Computed values

Compound & Symmetry & System & expt. & Theory & Remark & Result \\
\hline
indium(II) sulfide (InS) & I4/mcm & -2.25% strain along [110], no Poisson relaxation & - & LDA & - & strain-induced change in total energy 2.186 meV/atom; uniaxial stress (tension positive) -1.268 GPa \\
InVP2Br2 & P-6m2 & biaxial ε_∥ = +0.5%, (0001) plane & - & PBE+D3(BJ) & - & (0001) out-of-plane strain -0.120 % \\
rock-salt gallium monoarsenide & Fm-3m & - & GaAs (F-43m): Young's modulus = 117 GPa, Poisson's ratio = 0.24; GaAs (phase not stated): shear modulus = 46.6 GPa (isotropic average) & GFN1-xTB (tight binding) & - & Voigt–Reuss–Hill shear modulus 23.87 GPa; modulus of elasticity (Hill average) 64.11 GPa; elastic stiffness c11 119.7 GPa; elastic stiffness c12 42.29 GPa; elastic stiffness c44 17.08 GPa; VRH Poisson's ratio 0.343 \\
TiVO4 & Cmmm & - & - & MACE-MPA-0 (machine-learned potential) & - & volume per atom 10.6 A^3/atom \\
NaBiZr2O6 & R3 & biaxial ε_∥ = -2%, (10-10) plane & - & PBEsol & - & total (electronic + ionic) dielectric constant 32.0 \\
rhombohedral tetraaluminium tricarbide & - & +1% uniaxial strain parallel to [0001] & unstrained Al4C3 (R-3m): volume = 11.42 Å³/atom (diffraction) & PET-OMAD-S (machine-learned potential) & - & volume per atom 11.6 A^3/atom \\
L10 NiFe & - & -0.5% uniaxial strain parallel to [100] & - & EAM (force field) & - & strain-induced change in total energy 0.195 meV/atom; uniaxial stress (tension positive) -1.226 GPa \\
Ta6PdNi6Ga16 & Fm-3m & - & - & PBE & - & ΔE_f -0.23 eV per atom \\
PtVCSn & P3m1 & at 12 GPa & - & PBEsol & - & DOS within ~0.2 eV of E_F 0.575 states/eV per atom \\
MnFeAuAl & F-43m & - & - & PBEsol & doubtful & DOS within ~0.2 eV of E_F 0.401 states/eV per atom; electron spin polarization in an energy window around E_F 52.91 % \\
Hf2ZrGeO8 & C222 & - & - & r2SCAN & - & crystal density 6.863 g/cc; average nearest-neighbour interatomic distance 1.974 angstrom; unit cell dimension a 5.521 angstrom; unit-cell parameter b 10.27 angstrom; length of lattice vector c 5.538 angstrom; mean distance d_avg of the 6 nearest atoms from the Ge site 1.928 angstrom \\
CoMnP & P-62m & +0.75% uniaxial strain parallel to [1-100] & - & MACE-MPA-0 (machine-learned potential) & - & strain-induced change in total energy 0.450 meV/atom; uniaxial stress (tension positive) 1.703 GPa \\
WMo3C4 & Imm2 & - & - & optB88-vdW & - & DOS within ~0.2 eV of E_F 0.196 states/eV per atom \\
TaC & P-6m2 & on the lattice of TaN & - & PET-MAD-S 1.6 (machine-learned potential) & - & wavenumber of the lowest-lying optical phonon at the Brillouin zone centre (negative if imaginary) 460.9 cm^-1 \\
GaAlAsP & Pm & -3% uniaxial strain parallel to [010] & - & PBE & - & reciprocal of the direction-averaged inverse hole effective mass 0.226 m_e \\
Rb2NiTe2 & Immm & +1% uniaxial strain parallel to [010] & - & AM05 & - & strain-induced change in total energy 0.274 meV/atom; uniaxial stress (tension positive) 0.258 GPa \\
I & - & sheet & - & rev-vdW-DF2 & - & work function φ 5.66 eV \\
4H-germanium & - & - & Ge (Fd-3m): volume = 22.63 Å³/atom (diffraction) & Tersoff (force field) & - & volume per atom 22.6 A^3/atom \\
ZnPbPSb & Pmm2 & - & - & PBEsol & - & calculated energy band gap 0.00 eV \\
FeMn2Pt & Pmmm & - & - & r2SCAN & not the ground state & DOS within ~0.2 eV of E_F 0.880 states/eV per atom; average v_F 2.943 10⁵ m/s; electron spin polarization in an energy window around E_F 18.83 %; largest atomic spin magnetic moment 3.327 Bohr magnetons \\
NbWO4 & Pmn21 & - & - & PBE & - & volume per atom 11.6 A^3/atom \\
lead zirconate titanate 50/50 (Pb2ZrTiO6) & Pmm2 & - & - & PBE & - & volume per atom 14.3 A^3/atom \\
PtNi3Al4 & P4/mmm & - & - & PBE & - & DOS within ~0.2 eV of E_F 0.413 states/eV per atom \\
CSi3O8 & Fmm2 & - & - & r2SCAN & - & ΔE_f -2.42 eV per atom \\
Al4B4N5As3 & P3m1 & - & - & WC & - & volume per atom 11.5 A^3/atom \\
HfZr2Ga & Fm-3m & - & - & PET-OMat-S (machine-learned potential) & without LO-TO splitting & maximum zone-center phonon frequency (no LO-TO splitting) 165 cm^-1 \\
Sn3Ge3N8 & R3 & - & - & PBEsol & - & crystal density 6.245 g/cc; average nearest-neighbour interatomic distance 1.894 angstrom; unit cell dimension a 10.06 angstrom; length of lattice vector c 6.248 angstrom; mean distance d_avg of the 4 nearest atoms from the Sn site 2.021 angstrom \\
BaBi2HfO6 & R32 & - & - & MACE-MPA-0 (machine-learned potential) & - & volume per atom 17.2 A^3/atom \\
LuPrSn6 & P4/mmm & - & - & PBE & - & crystal density 8.110 g/cc; average nearest-neighbour interatomic distance 3.309 angstrom; unit cell dimension a 4.743 angstrom; length of lattice vector c 9.358 angstrom; mean distance d_avg of the 12 nearest atoms from the Pr site 3.364 angstrom \\
TiW2MoS8 & P3m1 & -1.5% uniaxial strain along [11-20] & - & PBE+D3(BJ) & doubtful: the average over energy may be far from the value at the Fermi level itself, and can even change the other way & DOS within ~0.4 eV of E_F 0.135 states/eV per atom \\
MgCd2ZnO4 & Pm & +3% uniaxial strain parallel to [001] & - & PBEsol & - & unit cell dimension a 5.098 angstrom; unit-cell parameter b 3.405 angstrom; length of lattice vector c 6.314 angstrom; crystal density 5.735 g/cc; average nearest-neighbour interatomic distance 2.031 angstrom; distance from magnesium to the closest atom in its first coordination shell 1.973 angstrom \\
InI & - & sheet, +1.6% biaxial strain in its plane & - & HSEsol & - & ionization potential (IP) 5.23 eV \\